Calculated properties

Task: estimate the DFT (LDA) result for Ti6NbAl5 (space group P2/m) (+3% [100]/[010] shear strain).
Answer: N(E) within ~0.4 eV of E_F 0.863 states/eV per atom

Q: What does DFT-r2SCAN give for WAs2 (space group C2/m) (-1.2% biaxial strain in the (100) plane)?
A: The longest As bond length in the first coordination shell is 2.964 angstrom and the out-of-plane strain ε_⊥ for the (100) orientation is 0.903 %.

Task: estimate the DFT-PBEsol result for Ba3La6CoNi2 (space group P-31m) (remark: without LO-TO splitting).
Answer: ω_max(Γ) 154 cm⁻¹

Q: What does DFT-r2SCAN give for CoAl2Si2 (space group C2/m)?
A: The E_f is -0.2 eV/atom.

Q: What does DFT-r2SCAN give for CrNi2Ga (space group P4/mmm)?
A: The elastic stiffness constant C12 is 102.0 GPa, the elastic stiffness constant C13 is 147.7 GPa, the elastic stiffness constant C33 is 202.3 GPa, the elastic stiffness constant C44 is 116.0 GPa, the highest spin moment of any atom is 3.156 μ_B and the orbital moment of the most magnetic element is -0.010 μ_B.

Q: What does DFT-PBEsol give for Cs2NpBr6 (space group Fm-3m)?
A: The highest spin moment of any atom is 3.016 μ_B.

Q: What does DFT-HSE06 give for HgPbSe2 (space group P-4m2)?
A: The computed band gap E_g is 0.8 eV.

Task: estimate the r2SCAN+D3(BJ) result for WHfS2Te2 (space group P-3m1).
Answer: atomic volume 22 Å³/atom

Q: What does DFT-PBEsol give for Hf2VCr2N5 (space group R3m) (remark: doubtful)?
A: The atomic volume is 10 Å³/atom.

Task: estimate the DFT-r2SCAN result for CoAuInSb (space group P-1).
Answer: N(E) within ~0.4 eV of E_F 0.544 states/eV per atom and configurational energy (Pmn21 ordering taken as zero) 9.463 meV per atom

Q: What does DFT-HSE06 give for Zn3CdHgSeTe4 (space group Pm) (-1.5% uniaxial strain parallel to [010])?
A: The computed minimum direct band gap is 0.763 eV.

Task: estimate the HISS result for Hf5C4O (space group R-3m) (lattice fixed to that of Ti5C4O).
Answer: computed band gap E_g 0.0 eV

Q: What does DFT-PBEsol give for Mg2MnCdSeTe3 (space group Pm) (remark: not the ground state)?
A: The computed band gap E_g is 0.9 eV.

Q: What does PET-OMat-S (machine-learned potential) give for PdCoNi2Si8 (space group R-3m) (under 6 GPa)?
A: The atomic volume is 13 Å³/atom.

Task: estimate the MACE-MPA-0 (machine-learned potential) result for Mo4Co3Pt3 (space group P3m1).
Answer: E_f 0.1 eV/atom

Task: estimate the DFT-PBEsol result for Co3Cu8 (space group C2/m).
Answer: mean distance d_avg of the 12 nearest atoms from the Cu site 2.506 angstrom

Task: estimate the DFT-PBEsol result for ZrFeSb (space group P63mc).
Answer: unit-cell parameter a 4.306 angstrom, unit cell dimension c 6.649 angstrom, density ρ 8.363 g/cm3 and ⟨d_NN⟩ 2.613 angstrom

Task: estimate the DFT-HSE06 result for Re2GaC (space group P-6m2) (remark: doubtful: it includes the strain energy of another functional's geometry).
Answer: relative total energy (P63/mmc phase taken as zero) -181.3 meV per atom

Q: What does PET-MAD-S 1.6+D3(BJ) (machine-learned potential) give for Rb3KCu2As2 (space group Pm)?
A: The G_VRH is 10.47 GPa, the VRH Young's modulus is 27.39 GPa, the VRH Poisson's ratio is 0.308, the aggregate compressional wave velocity V_P is 3.050 km/s, the polycrystalline shear wave velocity is 1.605 km/s and the θ_D^el is 173.4 K.

Task: estimate the DFT-r2SCAN result for Cd6SSe2Te3 (space group Pmm2) (remark: doubtful).
Answer: static k value 11

Q: What does PBEsol+DMFT give for Mn2CoN (space group P-6m2) (lattice fixed to that of Mn2IrN)?
A: The largest screened d-shell local moment in the paramagnetic phase is 1.381 μ_B, the largest instantaneous d-shell magnetic moment is 2.472 μ_B and the QP mass enhancement is 2.700.

Task: estimate the DFT-HSE06 result for cobalt(II) oxide (space group F-43m) (ferromagnetic alignment).
Answer: highest spin moment of any atom 2.432 μ_B
In experiments on CoO (Fm-3m), the ordered moment is 3.8 μB (for Co, bulk).

Task: estimate the DFT-r2SCAN result for C13H11Br2N2Sb (space group Cm) (ε_biax = +2% in the (001) plane).
Answer: atomic volume 13 Å³/atom
In experiments on unstrained C13H11Br2N2Sb (Cm), the volume is 12.23 Å³/atom (120 K, diffraction).

Task: estimate the DFT-PBEsol result for CuHg2InS4 (space group Cm) (ε_biax = -1.2% in the (100) plane).
Answer: strain-induced change in total energy 2.252 meV per atom and average in-plane stress (tensile positive) -1.224 GPa